Computed values

## Ga4Al4Sb5As3 (P3m1), (11-20) in-plane biaxial strain of -0.75%
r²SCAN results
volume per atom: 26.5 Å3/atom

## Al6Si5 (R-3c), uniaxial strain ∥ [0001]: +1%
TPSS results
volume per atom: 19.3 Å3/atom

## In5PSb4 (Cmmm)
GGA-PBEsol results
volume per atom: 25.8 Å3/atom

## Ge2TeS3 (C2)
HSE06 results
volume per atom: 27.7 Å3/atom

## PtNi2 (P-3m1)
EAM (force field) results
volume per atom: 12.0 Å3/atom

## TiRh7 (Fm-3m), (110) in-plane biaxial strain of -1%
GFN1-xTB (tight binding) results
volume per atom: 14.0 Å3/atom

## C6H11NS5 (P1)
r2SCAN+D3(BJ) results
volume per atom: 11.7 Å3/atom

## TaNbN2 (P-3m1)
MS-B86bl results
volume per atom: 10.8 Å3/atom

## MoRuIrO6 (P-3m1), at a pressure of 2 GPa
GGA-PBEsol results
volume per atom: 9.5 Å3/atom

## K2Ga2O2TeS (Pmm2)
SevenNet-0 (machine-learned potential) results
volume per atom: 23.6 Å3/atom

## Pd6Se (R-3m)
r²SCAN results
volume per atom: 15.4 Å3/atom

## Ti2Mo2C3 (R3m)
MACE-MPA-0 (machine-learned potential) results
volume per atom: 11.2 Å3/atom

## MoAu2 (Immm)
r2SCAN+D3(BJ) results
volume per atom: 16.3 Å3/atom

## Ga2Al3InN6 (P1)
GGA-PBEsol results
volume per atom: 11.5 Å3/atom

## CaPbHgO2Cl2 (Cm)
WC results
volume per atom: 20.3 Å3/atom

## FeNi9Zn2 (P4/mmm), at a pressure of 7.5 GPa
PET-OMat-S (machine-learned potential) results
volume per atom: 10.8 Å3/atom

## BaBiAlS4 (C2/m)
r²SCAN results
volume per atom: 29.4 Å3/atom

## TiTa2VC4 (R3m)
PET-OMAD-S (machine-learned potential) results
volume per atom: 10.1 Å3/atom

## beta-beryllia, uniaxial strain ∥ [100]: -1%
r²SCAN results
volume per atom: 7.1 Å3/atom
experimental value: unstrained BeO (P42/mnm): volume 6.97 Å³/atom (diffraction)

## Sc4Sb2PSe (P4/mmm)
PET-OMAD-S (machine-learned potential) results
volume per atom: 21.8 Å3/atom

## beta1-Cu3Al (Fm-3m), (110) in-plane biaxial strain of -1.5%
EAM (force field) results
volume per atom: 11.1 Å3/atom

## Sr3Mg2Cu2As4 (P-3m1)
HSE06 results
volume per atom: 23.8 Å3/atom

## FeNi3S4 (P-43m), +2% biaxial strain in the (001) plane
GGA-PBEsol results
volume per atom: 16.5 Å3/atom

## AgZn2AlSe4 (Pm)
GGA-PBEsol results
volume per atom: 23.4 Å3/atom

## UAuP2 (I4/mmm)
GGA-PBEsol results
volume per atom: 17.0 Å3/atom

## Co3Ga (Pm-3m), (001) in-plane biaxial strain of -2%
OFR2 results
volume per atom: 11.0 Å3/atom

## Ni3In2Te2 (C2/m), (100) in-plane biaxial strain of +0.5%
r²SCAN results
volume per atom: 19.5 Å3/atom

## BaCu2O2 (I41/amd)
HSE06 results
volume per atom: 16.7 Å3/atom
experimental value: volume 16.48 Å³/atom (diffraction)

## Ba2MoO5 (I4mm)
MACE-MPA-0+D3(BJ) (machine-learned potential) results
volume per atom: 18.8 Å3/atom

## Sn4Si3Ge (P3m1)
HSE06 results
volume per atom: 27.3 Å3/atom

## InAs (P-6m2)
AM05 results
volume per atom: 21.7 Å3/atom
experimental value: InAs (F-43m): volume 27.79 Å³/atom (diffraction)

## Sc6Bi2SbTe3 (C2/m)
PET-OMat-S (machine-learned potential) results
volume per atom: 26.3 Å3/atom